DFT results

Formula, observed, Functional, Average volume per atom [Å³/atom]
rock-salt ScN, volume = 11.46 Å³/atom (diffraction), r2SCAN, 11.5